{"formula": "In5Ga2PSb6", "sg": "R3m", "case": "+2% biaxial strain in the (0001) plane", "xc": "r2SCAN", "unit-cell parameter a [angstrom]": 4.578, "cell parameter along the c axis [angstrom]": 76.22, "calculated density [g/cc]": 5.311, "mean nearest-neighbour distance [angstrom]": 2.723, "shortest In–neighbor distance in the first coordination shell [angstrom]": 2.729, "first-shell In bond distance (max.) [angstrom]": 2.848}
{"formula": "Sb2 Sn1 Sr1 Zn1", "sg": "Cmc21, orthorhombic", "xc": "optPBE-vdW", "R at 589 nm [%]": 56.42, "589 nm refractive index": 4.056, "absorption index k at 589 nm": 3.415, "193 nm refractive index": 0.541, "absorption index k at 193 nm": 1.878}
{"formula": "Cd2 Se3 Zn1", "sg": "P3m1, trigonal", "xc": "revPBE0", "calculated band gap [eV]": 2.42, "lab value": "Cd2 Se3 Zn1 (alloy, P63mc): band gap = 1.99 eV (295 K, photoluminescence)"}
{"formula": "ordered Mg0.5Hg0.5Te", "sg": "Pmn21, orthorhombic", "xc": "r2SCAN", "effective mass of electrons [m_e]": 0.11}